DFT results

formula & symmetry & system & functional & result & experiment \\
\hline
GaAl2BP4 & Pm & - & MACE-MPA-0+D3(BJ) (machine-learned potential) & cell volume per atom 17.9 A^3/atom & - \\
cobalt tin sulfide Co3Sn2S2 & R-3m & ε_biax = +1% in the (0001) plane & TASK & computed bandgap energy 0.00 eV & unstrained Co3Sn2S2 (R-3m): band gap 0 eV (a metal, no gap) \\
Al4PAs3 & P-43m & +2% [001] uniaxial strain & GW (G0W0@PBE) & computed bandgap energy 1.81 eV & - \\
zirconium titanium sulfide Zr3TiS8 & - & two-dimensional (2D) nanosheet, lattice fixed to that of HfZr3S8 & HSE06 & computed lowest direct bandgap 1.717 eV & - \\
CuPt-ordered GaAlAs2 & - & uniaxial [0001] strain of -2.25%, laterally clamped & LDA & computed lowest direct bandgap 0.780 eV & - \\
yttrium mononitride & P6_3/mmc & relaxed from P63/mmc & PET-MAD-S 1.6 (machine-learned potential) & cell volume per atom 17.2 A^3/atom & YN (Fm-3m): volume 14.65 Å³/atom (diffraction) \\
rocksalt lutetium monotelluride & - & - & r²SCAN+D4 & N(E) within ~0.2 eV of EF 0.526 states/eV per atom; average electron speed at the Fermi level 8.518 10⁵ m/s & - \\
TiSe & P63/mmc & - & WC & N(E) within ~0.2 eV of EF 0.571 states/eV per atom & - \\